Calculated properties

1. SnAl2GeO6 (R3), +1.2% biaxial strain in the (0001) plane: PBEsol calculated minimum vertical band gap 1.760 eV
2. tetragonal cobalt (Co) (I4/mmm, tetragonal): LDA magnetization M 1.7 μB per atom [measured: Co (P63/mmc): saturation moment per atom = 1.71 μB]
3. phosphorus triiodide (PI₃), freestanding sheet: PW91 IP 5.8 eV
4. monoclinic Ge₄Sb₃Br₃ (P2₁/m, monoclinic): PET-OMat-S (machine-learned potential) (remark: doubtful: it includes the strain energy of another functional's geometry) E_f -0.1 eV per atom
5. rhombohedral Cd₂SeTe (R3m, rhombohedral): SCAN E − E(P3m1) -2.14 meV per atom
6. Ni3Sb (P63/mmc), +1.5% biaxial strain in the (0001) plane: PET-OMAD-S (machine-learned potential) (remark: without LO-TO splitting) highest optical phonon frequency at Γ 270 cm⁻¹
7. monoclinic Zn₅HgTe₆ (Pm, monoclinic): r²SCAN average Te-site bond length (4 nearest neighbors) 2.682 Å
8. monoclinic AlGa₂As₃ (Cm, monoclinic): GFN1-xTB (tight binding) average volume per atom 23 Å³/atom
9. L10 PtPd (P4/mmm), +1.5% biaxial strain in the (001) plane: PBE+SOC DOS near EF (about ±0.2 eV) 1.634 states/eV per atom, ⟨vF⟩ 3.083 10⁵ m/s
10. hexagonal GeSiO₄ (P6̄m2, hexagonal): PBEsol calculated energy gap 4.2 eV
11. tetragonal Pb₂Zn₂Ca (P4/nmm, tetragonal): PBEsol DOS near EF (about ±0.2 eV) 0.285 states/eV per atom
12. trigonal Ga₂Tl₂S₃Se (P3m1, trigonal): revTPSS (remark: doubtful: it includes the strain energy of another functional's geometry) E_f -0.3 eV per atom
13. ScTaV2Re2 (Imm2), +3.38% shear strain between [001] and [010]: PBEsol DOS near EF (about ±0.2 eV) 0.466 states/eV per atom, strain energy Es 5.265 meV per atom, shear stress component 3.127 GPa
14. tetragonal Ag₄Ni₃ (I4/mmm, tetragonal): PBEsol spin polarization near the Fermi level -38.62 %
15. tetragonal Ruddlesden-Popper Hf₂Sr₃O₇ (I4/mmm, tetragonal): r²SCAN calculated energy gap 4.3 eV
16. orthorhombic Zr₄CN₃ (Cmmm, orthorhombic): PBE DOS near EF (about ±0.2 eV) 0.270 states/eV per atom
17. hexagonal Ru₃ThSi₂ (P6/mmm, hexagonal): PET-OMat-S (machine-learned potential) C44 102.2 GPa, ν (Hill average) 0.275, longitudinal sound speed in the polycrystalline material 5.787 km/s, transverse wave speed cT in a polycrystalline solid 3.222 km/s, Debye temperature ΘD from the average sound velocity 419.0 K
18. orthorhombic Sn₈AuCo (C222, orthorhombic): SevenNet-0 (machine-learned potential) lowest optical phonon frequency at Γ (imaginary shown as negative) 28.78 cm⁻¹
19. trigonal MoNbN₂ (P3m1, trigonal), at a pressure of 4 GPa: PBEsol average volume per atom 12 Å³/atom
20. BiSbSe3 (Cm): PET-OMat-S+D3(BJ) (machine-learned potential) E_f -0.3 eV per atom
21. tetragonal Al₃Ga₂As₅ (I4̄m2, tetragonal), at a pressure of 6 GPa: PET-MAD-S 1.6 (machine-learned potential) average volume per atom 21 Å³/atom
22. rhombohedral Al₂AsSb (R3m, rhombohedral): PBEsol average volume per atom 26 Å³/atom
23. monoclinic V₂La₂O₉ (C2/m, monoclinic), at a pressure of 2.5 GPa: PBE DOS near EF (about ±0.4 eV) 0.116 states/eV per atom
24. Ga₂PbTe₄, freestanding sheet: PW91 vacuum work function 5.1 eV
25. rhombohedral Al₃GaO₆ (R3, rhombohedral): mBJ calculated energy gap 6.4 eV [measured: Al3GaO6 (alloy, R-3c): band gap = 7.88 eV (film, XPS energy-loss onset)]
26. monoclinic Pt₂CoRh (C2/m, monoclinic): PBEsol DOS near EF (about ±0.2 eV) 1.420 states/eV per atom, ⟨vF⟩ 2.992 10⁵ m/s, spin polarization near the Fermi level -13.69 %, largest on-site spin moment 1.978 Bohr magnetons
27. GdRu2Si2 (I4/mmm): PBEsol DOS near EF (about ±0.2 eV) 0.541 states/eV per atom, spin polarization near the Fermi level -10.85 %, largest on-site spin moment 6.813 Bohr magnetons [measured: ordered moment = 6.98 μB (tetragonal ThCr2Si2-type, for Gd, 5 K, neutron powder diffraction)]
28. orthorhombic Mo₃NbTaTi (Cmm2, orthorhombic), sheared by +2.25% between the [001] and [010] axes: rSCAN DOS near EF (about ±0.2 eV) 0.906 states/eV per atom
29. trigonal Na₂PO₈Cl (P3, trigonal): MACE-MPA-0 (machine-learned potential) E_f -1.2 eV per atom
30. rhombohedral lithium niobate (LiNbO₃) (R3m, rhombohedral): PBE calculated minimum vertical band gap 3.719 eV [measured: LiNbO3 (R3c): smallest direct gap = 3.8 eV (single crystal, optical absorption)]
31. argutite (germania): GW (G0W0 from PBE) calculated energy gap 3.3 eV [measured: band gap = 4.68 eV (rutile, 10 K, optical absorption)]
32. orthorhombic SnHf₃O₈ (Amm2, orthorhombic): MACE-MPA-0 (machine-learned potential) average volume per atom 11 Å³/atom